First-principles data

r²SCAN predicts that RaAl2Ge2 (P-3m1) has a net spin moment of 0.0 μB/atom.
r²SCAN predicts that xenotime ErPO4 (remark: 4f levels left out) has a calculated E_g (direct) of 6.95 eV.
VASP (RPBE) gives the Ni3Ag/Ni(111) system at a strain of +2% and a temperature of 277 °C a lowest ΔE for place exchange with the second layer of 1.04 eV, a ΔE_ads(CO) of -1.46 eV, a stretching frequency ν(C–O) for top-site CO of 2020 cm-1 and a degree of surface coverage by CO of 0.33 ML.
r2SCAN+rVV10, against HSE06's band edges gives an interstitial H atom in Tl2AgI3 (R-3) a deepest defect transition level, from the nearer of the VBM and CBM of 1.49 eV, an E_C − E_D of 1.49 eV and an interstitial hydrogen acceptor energy E_A − E_V of 1.59 eV.
HSE06 predicts that Nd2O2Se (P-3m1) (remark: 4f levels left out) has a calculated E_g (direct) of 3.62 eV.
Experiment gives SrZnSnS4 (orthorhombic, Fdd2) a density of 3.854 g/cm³ (calculated from X-ray cell). r²SCAN gives SrZnSnS4 (I-4) a ρ_calc of 3.70 g/cm^3, an energy above the lowest-energy combination of other phases of 40 meV atom⁻¹ and a cohesion energy of 3.79 eV atom⁻¹.
Experiment gives BiI3 (R-3) a density of 5.88 g/cm³ (290.65 K) and a cohesive energy of 1.62 eV per atom (heats of formation). r2SCAN+rVV10 gives rhombohedral BiI3 (R-3) a ρ_calc of 5.70 g/cm^3, an energy above the lowest-energy combination of other phases of -146 meV atom⁻¹ and a cohesion energy of 2.24 eV atom⁻¹.
Our DFT code (PBEsol) predicts that SiO2: α-quartz with 2 C, 1 O and 2 H added, structure 90395c has an energy relative to the initial configuration of -5.57 eV.
r2SCAN+rVV10 predicts that the (0001) surface plane of Li5TeI3 (P-3m1) has a surface formation energy of 0.1 J/m^2.
r²SCAN gives RbAcMo2O8 (I4/m) a heat of formation of -2.6 eV atom⁻¹.
r2SCAN+rVV10 gives BeNiF6 (P1) a heat of formation of -2.3 eV atom⁻¹.
r²SCAN gives YCo2B2C (I4/mmm) a heat of formation of -0.4 eV atom⁻¹.
vdW-DF-cx predicts that RhTeI (P3m1) has a volume per atom of 26 Å³/atom.
optB86b-vdW predicts that ThTeSe4 (Cmc21) has a calculated E_g (direct) of 0.70 eV.
VASP (mBJ) predicts that AlSb (thickness 0.95 um, dopant conc. 1E+15 cm-3) has a breakdown voltage of 31.7 V, an electron drift velocity at breakdown of 0.550 10⁷ cm/s and an electric field F at α_h = 10⁴ cm⁻¹ of 0.377 MV/cm.
r²SCAN gives NdRhSi3 (I4mm) a volume per atom of 18 Å³/atom.
VASP (PBEsol) gives ZnO grown in a hydrogen ambient (10^−0.3 bar, 800 °C, anion share 1) with Li at a doping level of 10^15 cm⁻³ and given a post-growth anneal at 430 °C (remark: hydrogen from H2 or its compound with the anion, whichever gives it the lower chemical potential) a Fermi level at 300 K of 0.293 eV, an acceptor ionization energy E_A of 0.234 eV, a log₁₀ of the solute saturation concentration in cm⁻³ of 20.86 and a dopant supersaturation of -1.69 eV.
Measurements on VRh (P4/mmm) find a volume of 13.58 Å³/atom (diffraction). r2SCAN+rVV10 predicts that VRh (Cmmm) has a volume per atom of 13 Å³/atom.
Our DFT code (PBEsol) predicts that Al2O3: α-Al2O3 with 1 Mg and 2 H added, and 1 Al removed, in charge state +1, structure 182edf has an energy relative to the initial configuration of -0.07 eV.
r²SCAN predicts that LaScSi (P4/nmm) has a ρ_calc of 4.59 g/cm^3, a cohesion energy of 4.91 eV atom⁻¹ and a Fermi-level density of states of 0.595 per eV per atom.
HSE06+D3 predicts that Na2PbHg3Cl12 (C2/m) has a low-frequency dielectric constant of 7.
r²SCAN predicts that ScIr3B (Pm-3m) has a net spin moment of 0.0 μB/atom.
PBEsol predicts that ZrFeAs (P-62m) (compare: mixture) has an E_g (PBEsol) of 0.00 eV.
VASP (PBE, rigid bands) predicts that H|Ge1Si1|H at +0.5% strain with 14.5×10¹² holes per cm² has a Stark-induced change in the band gap of 29 meV, an applied gate bias of -1.09 V and a capacitance-equivalent SiO₂ thickness of 1.69 nm.